DFT results

Task: estimate the r2SCAN result for wurtzite CdTe (under 2 GPa pressure) (remark: doubtful: two programs disagree under PBEsol).
Answer: lattice contribution to the c-axis thermal conductivity at 300 K 4.906 W/(m·K)
When CdTe (F-43m) at ambient pressure is measured, the thermal conductivity is 8 W/(m K) (295 K).

Task: estimate the PBEsol result for Sr2HfZr2O8 (C2/m).
Answer: hole effective mass mh* harmonically averaged over directions 2.335 m_0, GH 48.88 GPa, E_Hill 128.5 GPa, maximum zone-centre vibrational frequency of the computational cell 647.1 cm-1, E_mix (ref. Sr₂Hf₃O₈ and Sr₂Zr₃O₈, both C2/m) -1.988 meV per atom and Voigt-Reuss-Hill Poisson ratio ν_VRH 0.314

Task: estimate the PET-OMat-S (machine-learned potential) result for Ag1 Cu1 Sb1 (P4/nmm).
Answer: volume 19 Å³/atom

Q: What does HSE06 give for Co1 Ni3 Si8 (Pm-3m)?
A: The calculated bandgap is 0.0 eV.

Q: What does HSEsol give for Au5 Cr1 (Cmmm) (biaxial ε∥ = -0.75%, (001) plane)?
A: The volume is 17 Å³/atom.

Task: estimate the r2SCAN result for Al1 As1 In2 P2 (Cm).
Answer: hole effective mass mh* harmonically averaged over directions 0.215 m_0 and maximum zone-centre vibrational frequency of the computational cell 405.2 cm-1

Task: estimate the r2SCAN result for Co1 O3 V1 (R-3).
Answer: lowest zone-center optical phonon frequency (negative if imaginary) -1087 cm-1

Q: What does r2SCAN give for Ga3P2As (Pmn21)?
A: The ΔEf is -0.5 eV atom⁻¹.

Task: estimate the r2SCAN result for Ag1 S1 Sb1 (C2/m) (under 3 GPa pressure).
Answer: distance from Sb to its farthest first-shell neighbor 2.495 Å and ΔV/V0 -8.635 %

Q: What does PBEsol give for Ti3ZnB4 (Pmmm) (remark: without LO-TO splitting)?
A: The top zone-centre optical mode is 886 cm-1.

Q: What does PBEsol give for SrBiS2Cl (C2/m)?
A: The volume is 28 Å³/atom.

Q: What does PBEsol give for Br2 Cl4 K1 Na1 Te1 (C2)?
A: The transverse acoustic velocity vT in polycrystalline form is 1.124 km/s and the ΘD (elastic) is 117.8 K.

Task: estimate the PBEsol result for Cd4 Mg1 S3 Te2 (I-4m2).
Answer: GH 14.66 GPa, E_Hill 40.12 GPa, elastic tensor component C11 78.56 GPa, elastic tensor component C12 31.23 GPa and elastic tensor component C13 44.44 GPa

Q: What does PET-OMat-S (machine-learned potential) give for Ga1 In3 P3 Sb1 (R3m) (-1.5% axial strain in the [1-100] direction)?
A: The lowest zone-center optical phonon frequency (negative if imaginary) is 37.00 cm-1.

Q: What does r²SCAN0 give for Ba6 S2 Se3 Te1 (C2/m)?
A: The calculated bandgap is 3.6 eV.

Q: What does PBEsol give for Al2 N1 P1 (Pmn2₁) (remark: without LO-TO splitting)?
A: The top zone-centre optical mode is 618 cm-1.

Q: What does HSE06 give for C1 Co3 Mg1 (Pm-3m) (using the Co₃ZnC cell parameters) (remark: doubtful)?
A: The lowest zone-center optical phonon frequency (negative if imaginary) is 171.5 cm-1.

Task: estimate the r2SCAN result for Mg2 N4 Ta1 V1 (P2/m).
Answer: average distance from the V site to its 6 nearest neighbors 2.119 Å

Task: estimate the HSE06 result for MnP-type NiSi (biaxial ε∥ = +1%, (100) plane).
Answer: lowest zone-center optical phonon frequency (negative if imaginary) 155.4 cm-1

Q: What does PBEsol give for Au2 La1 Pt3 (Cmmm)?
A: The volume is 19 Å³/atom.

Q: What does PBEsol give for beta-Nb₂N?
A: The average DOS within approximately ±0.4 eV of the Fermi level is 0.430 states/eV per atom.

Task: estimate the PBEsol result for hexagonal La₂O₃ (shear strain of +5.4% between the [1-100] and [0001] directions).
Answer: lowest zone-center optical phonon frequency (negative if imaginary) 103.4 cm-1

Q: What does PBEsol give for K2 Mg3 P4 Sn1 (C222)?
A: The lowest zone-center optical phonon frequency (negative if imaginary) is 52.56 cm-1, the mean electronic dielectric constant ε∞ is 6.957, the average lattice thermal conductivity at 300 K is 1.311 W/(m·K), the mean phonon thermal conductivity κph at 300 K, excluding phonon-isotope scattering is 1.326 W/(m·K) and the n_avg (long-wavelength limit, mean over directions) is 2.638.

Task: estimate the r2SCAN result for Al1 Cd1 Sb1 Se1 (R3m) (biaxial ε∥ = -1%, (0001) plane).
Answer: elastic strain energy 1.899 meV per atom and average in-plane stress (tensile positive) -1.064 GPa

Q: What does PET-OMat-S (machine-learned potential) give for Si1 Ti5 (R32)?
A: The volume is 16 Å³/atom.

Task: estimate the PBEsol result for In1 O6 Sr2 Ta1 (Fm-3m) (using the Sr₂FeTaO₆ cell parameters).
Answer: calculated bandgap 4.5 eV
Experiment gives unstrained In1 O6 Sr2 Ta1 (P21/c) a band gap of 3.84 eV (powder, diffuse reflectance).

Q: What does HSE06 give for Be1 Te3 Zn2 (P3m1) (under 1 GPa pressure) (remark: without LO-TO splitting)?
A: The top zone-centre optical mode is 481 cm-1.

Q: What does r2SCAN give for La3 S1 Te2 (P-3m1) (under 2 GPa pressure) (remark: doubtful: two programs disagree under PBEsol)?
A: The intraband plasma frequency ωp (isotropic average) is 3.809 eV and the free-carrier plasma energy in the c direction is 4.119 eV.

Q: What does r2SCAN give for CaCdSn3O8 (Cm) (on the lattice of SrCaSn3O8)?
A: The lowest zone-center optical phonon frequency (negative if imaginary) is 97.32 cm-1, the mean electronic dielectric constant ε∞ is 3.751 and the n_avg (long-wavelength limit, mean over directions) is 1.937.

Q: What does HSE06 give for Al2AsSb (P-4m2)?
A: The elastic tensor component C13 is 46.92 GPa, the elastic tensor component C33 is 100.4 GPa, the elastic tensor component C44 is 47.68 GPa, the Voigt-Reuss-Hill Poisson ratio ν_VRH is 0.255, the theoretical Vickers hardness (Hv, empirical model) is 5.722 GPa and the longitudinal acoustic velocity (polycrystalline average) is 5.362 km/s.

Task: estimate the r2SCAN result for Ge1 Mo1 P3 Ta3 (Amm2).
Answer: ΔEf -0.7 eV atom⁻¹

Task: estimate the r2SCAN result for V2AlC MAX phase (P63/mmc) (-0.5% biaxial strain in the (10-10) plane).
Answer: cell parameter along the c axis 13.05 Å, D_calc 4.984 g/cm^3, mean distance to the closest neighbouring atom 2.181 Å, minimum distance from V to its nearest neighbors 2.005 Å, distance from V to its farthest first-shell neighbor 2.011 Å and εzz (z normal to the (10-10) plane) 0.281 %
When unstrained V2AlC (MAX phase, P63/mmc) is measured, c = 13.15 Å. When unstrained V2AlC (P63/mmc) is measured, the density is 4.87 g/cm³ (theoretical density from lattice parameters).